First-principles data

Task: estimate the DFT (PBE) result for Sc3Ga2N5 (space group I4/mmm) (+1.2% biaxial strain in the (001) plane).
Answer: lattice parameter a 3.179 Å, lattice parameter c 21.93 Å, ρ 5.162 g/cm3, average nearest-neighbor distance 2.161 Å, shortest Sc nearest-neighbour distance 2.153 Å and longest center-to-vertex distance in the Sc coordination polyhedron 2.288 Å

Q: What does DFT (PBEsol) give for cubic Sr₂TiBiO₆ (space group No. 225)?
A: The lattice parameter a is 8.212 Å, the ρ is 6.333 g/cm3 and the average nearest-neighbor distance is 2.157 Å.

When PbTiO3 (I4/m) is measured, a = 12.385, c = 3.82 Å (293 K, synchrotron powder diffraction). When PbTiO3 (P4mm) is measured, the density is 7.9 g/cm³ (single crystal).
Q: What does DFT (PBE) give for pre-perovskite PbTiO₃?
A: The lattice parameter a is 12.70 Å, the lattice parameter c is 3.794 Å, the ρ is 6.584 g/cm3, the average nearest-neighbor distance is 1.928 Å, the shortest Ti nearest-neighbour distance is 1.777 Å and the longest center-to-vertex distance in the Ti coordination polyhedron is 1.963 Å.

Experiment gives KCd4P3 (R-3m) a = 4.353, c = 35.381 Å (200 K, diffraction).
Task: estimate the DFT (PBEsol) result for rhombohedral KCd₄P₃ (space group No. 166).
Answer: lattice parameter a 4.328 Å, lattice parameter c 35.11 Å, ρ 5.087 g/cm3 and average nearest-neighbor distance 2.673 Å

Measurements on InP (F-43m) find a = 5.87 Å (cubic, single crystal) and a density of 4.787 g/cm³ (300 K).
Task: estimate the DFT (PBE) result for cubic InP (space group No. 216).
Answer: lattice parameter a 5.965 Å, ρ 4.564 g/cm3 and average nearest-neighbor distance 2.583 Å

Experiment gives unstrained ZnS (4H, P63mc) a = 3.814, c = 12.46 Å. Experiment gives unstrained ZnS (wurtzite, P63mc) a density of 4.1 g/cm³ (synthetic).
Task: estimate the DFT (PBEsol) result for 4H-ZnS (space group No. 186) (ε_biax = -2.25% in the (0001) plane).
Answer: lattice parameter a 3.701 Å, lattice parameter c 12.58 Å, ρ 4.337 g/cm3, average nearest-neighbor distance 2.294 Å, shortest Zn nearest-neighbour distance 2.294 Å and longest center-to-vertex distance in the Zn coordination polyhedron 2.313 Å

Q: What does DFT (PBE) give for orthorhombic LiCaAlP₂ (space group No. 47) (ε_biax = -1.5% in the (001) plane)?
A: The lattice parameter a is 3.759 Å, the b-axis length is 4.936 Å, the lattice parameter c is 6.445 Å, the ρ is 1.888 g/cm3, the average nearest-neighbor distance is 2.564 Å and the shortest Al nearest-neighbour distance is 2.449 Å.

Task: estimate the r2SCAN meta-GGA result for tetragonal PbCdS₂ (space group No. 140) (under 1.5 GPa pressure).
Answer: lattice parameter a 7.215 Å, lattice parameter c 6.824 Å, ρ 7.175 g/cm3, average nearest-neighbor distance 2.714 Å, shortest S nearest-neighbour distance 2.576 Å and longest center-to-vertex distance in the S coordination polyhedron 2.576 Å

Measurements on MgGeO3 (ilmenite, R-3) find a density of 4.97 g/cm³.
Task: estimate the PBE+D3(BJ) result for MgGeO3 (space group P4mm).
Answer: lattice parameter a 3.493 Å, lattice parameter c 4.672 Å, ρ 4.222 g/cm3, average nearest-neighbor distance 1.866 Å, shortest Mg nearest-neighbour distance 2.083 Å and longest center-to-vertex distance in the Mg coordination polyhedron 2.083 Å

Experimentally, unstrained LiInTe2 (tetragonal, I-42d) has a = 6.419, c = 12.486 Å and a density of 4.87 g/cm³.
Task: estimate the DFT (PBE) result for chalcopyrite LiInTe2 (space group I-42d) (+3% biaxial strain in the (001) plane).
Answer: lattice parameter a 6.715 Å, lattice parameter c 12.33 Å, ρ 4.505 g/cm3, average nearest-neighbor distance 2.827 Å, shortest In nearest-neighbour distance 2.836 Å and longest center-to-vertex distance in the In coordination polyhedron 2.836 Å

Task: estimate the r2SCAN meta-GGA result for Lu2ScAlO6 (space group I4/m) (at 6 GPa).
Answer: lattice parameter a 5.304 Å, lattice parameter c 7.566 Å, ρ 8.081 g/cm3, average nearest-neighbor distance 1.950 Å, shortest O nearest-neighbour distance 1.805 Å and longest center-to-vertex distance in the O coordination polyhedron 2.295 Å

In the lab, SiC (R3m) shows a = 3.08, c = 52.89 Å (21R). In the lab, SiC (phase not stated) shows a density of 3.2 g/cm³ (fibre).
Task: estimate the DFT (PBE) result for 24R-SiC (space group No. 160).
Answer: lattice parameter a 3.095 Å, lattice parameter c 60.73 Å, ρ 3.171 g/cm3, average nearest-neighbor distance 1.895 Å, shortest C nearest-neighbour distance 1.894 Å and longest center-to-vertex distance in the C coordination polyhedron 1.903 Å